With PBE, we obtain for NbSiC<sub>2</sub> [R3m, #160] a length of lattice vector a of 3.208 angstrom, a lattice parameter c of 16.69 angstrom, a ρ<sub>calc</sub> of 4.858 g cm⁻³, a mean nearest-neighbour distance of 1.968 angstrom, a shortest bond length from Si to its first coordination sphere of 1.929 angstrom and a maximum distance from Si to its first-shell neighbors of 1.959 angstrom.

Calculations on HfZr<sub>5</sub>N<sub>6</sub> [Cm, #8] (-2.4% biaxial strain parallel to (001)) with PBEsol yield a length of lattice vector a of 11.87 angstrom, a b lattice parameter of 3.081 angstrom, a lattice parameter c of 7.830 angstrom, a ρ<sub>calc</sub> of 8.753 g cm⁻³, a mean nearest-neighbour distance of 2.218 angstrom and a shortest bond length from Zr to its first coordination sphere of 2.217 angstrom.

With PBE, we obtain for MgHfSi2O7 [C2] (-1.5% uniaxial strain along [010]) a length of lattice vector a of 6.582 angstrom, a b lattice parameter of 8.366 angstrom, a lattice parameter c of 4.785 angstrom, a ρ<sub>calc</sub> of 4.809 g cm⁻³, a mean nearest-neighbour distance of 1.714 angstrom and a shortest bond length from Hf to its first coordination sphere of 2.034 angstrom.

Calculations on SrPbZrTiO6 [P4mm] (+3% uniaxial strain along [001]) with PBEsol yield a length of lattice vector a of 3.956 angstrom, a lattice parameter c of 8.539 angstrom, a ρ<sub>calc</sub> of 6.584 g cm⁻³, a mean nearest-neighbour distance of 2.073 angstrom, a shortest bond length from Ti to its first coordination sphere of 1.775 angstrom and a maximum distance from Ti to its first-shell neighbors of 2.237 angstrom.

Calculations on TiCoAl<sub>2</sub> [I4/mmm, #139] with PBE yield a length of lattice vector a of 4.404 angstrom, a lattice parameter c of 5.748 angstrom, a ρ<sub>calc</sub> of 4.790 g cm⁻³ and a mean nearest-neighbour distance of 2.629 angstrom.

Calculations on Co2PdPtCu4 [P4mm] (+0.75% biaxial strain in the (001) plane) with PBE yield a length of lattice vector a of 2.703 angstrom, a lattice parameter c of 13.97 angstrom, a ρ<sub>calc</sub> of 10.95 g cm⁻³, a mean nearest-neighbour distance of 2.552 angstrom, a shortest bond length from Pt to its first coordination sphere of 2.604 angstrom and a maximum distance from Pt to its first-shell neighbors of 2.703 angstrom.

With PBEsol, we obtain for TaFeGe [P-62m, #189] (spin-polarized, FM) a length of lattice vector a of 6.189 angstrom, a lattice parameter c of 3.745 angstrom, a ρ<sub>calc</sub> of 12.40 g cm⁻³ and a mean nearest-neighbour distance of 2.472 angstrom.

Calculations on CoPtPdMn [Pmmm, #47] with PBE yield a length of lattice vector a of 3.750 angstrom, a b lattice parameter of 3.843 angstrom, a lattice parameter c of 3.861 angstrom, a ρ<sub>calc</sub> of 12.39 g cm⁻³, a mean nearest-neighbour distance of 2.685 angstrom and a shortest bond length from Co to its first coordination sphere of 2.685 angstrom.

Calculations on AuCuSn<sub>2</sub> [Pmma, #51] with PBEsol yield a length of lattice vector a of 5.353 angstrom, a b lattice parameter of 4.208 angstrom, a lattice parameter c of 7.295 angstrom, a ρ<sub>calc</sub> of 10.06 g cm⁻³ and a mean nearest-neighbour distance of 2.675 angstrom.

Calculations on scheelite strontium tungsten oxide [I4<sub>1</sub>/a, #88] (under uniaxial strain of +3.6% in the [001] direction) with PBEsol yield a length of lattice vector a of 5.375 angstrom, a lattice parameter c of 12.27 angstrom, a ρ<sub>calc</sub> of 6.287 g cm⁻³, a mean nearest-neighbour distance of 1.929 angstrom, a shortest bond length from W to its first coordination sphere of 1.798 angstrom and a maximum distance from W to its first-shell neighbors of 1.798 angstrom. Experiment gives unstrained SrWO4 (I41/a) a = 5.417, c = 11.951 Å (powder, diffraction). Experiment gives unstrained SrWO4 (scheelite, I41/a) a density of 6.354 g/cm³.

With PBEsol, we obtain for NiAl<sub>2</sub> [P-3m1, #164] (under uniaxial strain of -0.8% in the [0001] direction) a length of lattice vector a of 2.786 angstrom, a lattice parameter c of 5.999 angstrom, a ρ<sub>calc</sub> of 4.639 g cm⁻³, a mean nearest-neighbour distance of 2.446 angstrom, a shortest bond length from Al to its first coordination sphere of 2.446 angstrom and a maximum distance from Al to its first-shell neighbors of 2.446 angstrom.

Calculations on Na<sub>3</sub>AgH<sub>4</sub>O<sub>4</sub> [Cm, #8] with PBEsol yield a length of lattice vector a of 10.84 angstrom, a b lattice parameter of 6.937 angstrom, a lattice parameter c of 3.383 angstrom, a ρ<sub>calc</sub> of 3.290 g cm⁻³, a mean nearest-neighbour distance of 1.427 angstrom and an interaxial angle β in the conventional cell of 103.7 degrees.

With PBEsol, we obtain for GeBiSbSe4 [I-4m2] (at 8 GPa) a length of lattice vector a of 5.523 angstrom, a lattice parameter c of 10.70 angstrom, a ρ<sub>calc</sub> of 7.316 g cm⁻³, a mean nearest-neighbour distance of 2.697 angstrom, a shortest bond length from Ge to its first coordination sphere of 2.613 angstrom and a maximum distance from Ge to its first-shell neighbors of 2.770 angstrom.

Calculations on InGaAl2N4 [P-42m] with PBE yield a length of lattice vector a of 4.598 angstrom, a lattice parameter c of 4.593 angstrom, a ρ<sub>calc</sub> of 5.036 g cm⁻³ and a mean nearest-neighbour distance of 1.960 angstrom.

Calculations on InB<sub>5</sub>N<sub>6</sub> [P-62m, #189] (pressure: 4 GPa) with r2SCAN+D3(BJ) yield a length of lattice vector a of 4.617 angstrom, a lattice parameter c of 6.167 angstrom, a ρ<sub>calc</sub> of 3.689 g cm⁻³, a mean nearest-neighbour distance of 1.507 angstrom, a shortest bond length from B to its first coordination sphere of 1.386 angstrom and a maximum distance from B to its first-shell neighbors of 1.541 angstrom.

Calculations on LaFeBi [Pnma, #62] with PBE yield a length of lattice vector a of 7.847 angstrom, a b lattice parameter of 4.860 angstrom and a lattice parameter c of 7.852 angstrom.

With r2SCAN, we obtain for In<sub>2</sub>GaAl<sub>2</sub>P<sub>5</sub> [R3m, #160] (under uniaxial strain of +1.2% in the [1-100] direction) a length of lattice vector a of 4.021 angstrom, a lattice parameter c of 48.86 angstrom, a ρ<sub>calc</sub> of 3.731 g cm⁻³, a mean nearest-neighbour distance of 2.399 angstrom, a shortest bond length from Al to its first coordination sphere of 2.356 angstrom and a maximum distance from Al to its first-shell neighbors of 2.430 angstrom.

With PBE, we obtain for Fe<sub>3</sub>CoNi<sub>2</sub> [C2/m, #12] a length of lattice vector a of 7.861 angstrom, a b lattice parameter of 3.603 angstrom, a lattice parameter c of 10.03 angstrom, a ρ<sub>calc</sub> of 8.399 g cm⁻³, a mean nearest-neighbour distance of 2.497 angstrom and an interaxial angle β in the conventional cell of 106.8 degrees.

Calculations on A-type gadolinium(III) oxide (under uniaxial strain of +1.6% in the [0001] direction) with PBE yield a length of lattice vector a of 3.729 angstrom, a lattice parameter c of 6.056 angstrom, a ρ<sub>calc</sub> of 8.255 g cm⁻³, a mean nearest-neighbour distance of 2.324 angstrom, a shortest bond length from Gd to its first coordination sphere of 2.247 angstrom and a maximum distance from Gd to its first-shell neighbors of 2.629 angstrom. In experiments on unstrained Gd2O3 (Ia-3), the density is 7.61 g/cm³.

With PBE, we obtain for Zr<sub>2</sub>AlC MAX phase [P6<sub>3</sub>/mmc, #194] (pressure: 3 GPa) a length of lattice vector a of 3.297 angstrom, a lattice parameter c of 14.48 angstrom, a ρ<sub>calc</sub> of 5.395 g cm⁻³, a mean nearest-neighbour distance of 2.471 angstrom and a mean distance d<sub>avg</sub> of the 3 nearest atoms from the Zr site of 2.284 angstrom. In experiments on Zr2AlC (P63/mmc) at ambient pressure, a = 3.324, c = 14.571 Å (polycrystal, XRD) and the density is 5.3 g/cm³ (theoretical density from lattice parameters).

With PBE, we obtain for Co2IrNiAs2 [P-62m] (+1% biaxial strain in the (0001) plane) a length of lattice vector a of 6.489 angstrom, a lattice parameter c of 6.503 angstrom, a ρ<sub>calc</sub> of 10.90 g cm⁻³, a mean nearest-neighbour distance of 2.389 angstrom, a shortest bond length from Co to its first coordination sphere of 2.446 angstrom and a maximum distance from Co to its first-shell neighbors of 2.923 angstrom.

Calculations on CuAlO<sub>2</sub> (copper(I) aluminate) [P3m1, #156] with PBEsol yield a length of lattice vector a of 3.048 angstrom, a lattice parameter c of 5.438 angstrom, a ρ<sub>calc</sub> of 4.649 g cm⁻³ and a mean nearest-neighbour distance of 1.825 angstrom. Experimentally, CuAlO2 (rhombohedral, R-3m) has a density of 5.104 g/cm³ (X-ray).

With PBE, we obtain for K<sub>2</sub>Sn<sub>2</sub>AsSb [P3m1, #156] (under uniaxial strain of +2% in the [1-100] direction) a length of lattice vector a of 4.391 angstrom, a lattice parameter c of 12.97 angstrom, a ρ<sub>calc</sub> of 3.978 g cm⁻³, a mean nearest-neighbour distance of 3.063 angstrom, a shortest bond length from Sn to its first coordination sphere of 2.813 angstrom and a maximum distance from Sn to its first-shell neighbors of 2.927 angstrom.

With PBE, we obtain for Hf<sub>2</sub>TiO<sub>6</sub> [Immm, #71] a length of lattice vector a of 3.551 angstrom, a b lattice parameter of 4.999 angstrom, a lattice parameter c of 10.56 angstrom, a ρ<sub>calc</sub> of 8.871 g cm⁻³ and a mean nearest-neighbour distance of 2.135 angstrom.